GGA-PBEsol run on B11 CuTi finished: average volume per atom = 13.9 A^3/atom; vs experiment: volume = 14.22 Å³/atom (diffraction)
EAM (force field) run on monoclinic Pd3Co2Fe (space group No. 8) finished: average volume per atom = 13.2 A^3/atom
PET-OMAD-S (machine-learned potential) run on MoP2 (space group Cmc21) finished: average volume per atom = 14.3 A^3/atom
GGA-PBE run on orthorhombic Sn2Ni2TiHf (space group No. 31) finished: average volume per atom = 18.4 A^3/atom